DD-r2SCANH gives YBiO3 [P-3m1] a calculated band gap of 3.6 eV. As measured, YBiO3 (defective fluorite-type cubic, Fm-3m) has a smallest direct gap of 3.6 eV (film, spectroscopic ellipsometry and optical transmission).

DFT (PBEsol) predicts that Al₅Pt₂Co [I4/mmm] has a volume of 14 Å³/atom.

DFT-LDA gives tetragonal IrV a calculated band gap of 0.0 eV.

r2SCAN meta-GGA gives V₂CaO₆ [P-31m] a hole mass (harmonic mean over directions) of 1.501 m_e.

optPBE-vdW predicts that YTaO4 [Cmc21] has an electron effective mass of 1.64 m_e.

DFT (PBEsol) predicts that Ba4RhAg3 [R-3m] (remark: without LO-TO splitting) has a highest zone-center phonon of 100 cm-1.

HSE06 hybrid DFT predicts that GeHfO₃ [Pm-3m] has a density of 7.434 g/cm³, a mean distance to the nearest neighbour of 2.197 Å, a lattice constant a of 4.058 Å and a mean distance from the Hf site to its 6 nearest neighbours of 2.029 Å.

BEEF-vdW gives NbPdNO [P4/nmm] a formation energy of -0.4 eV/atom.

r2SCAN meta-GGA gives Hf3VO8 [R-3m] a volume of 10 Å³/atom.

EAM (force field) predicts that Au₂Ag₅ [I4/mmm] has a bulk modulus of 111 GPa.

DFT (PBEsol) gives NbCrSrBaO₆ [F-43m] ((111)-layered antiferromagnetic order) a volume of 12 Å³/atom.

LAK predicts that NbMnSr₂O₆ [Fm-3m] has a magnetic moment of 0.4 μB/atom.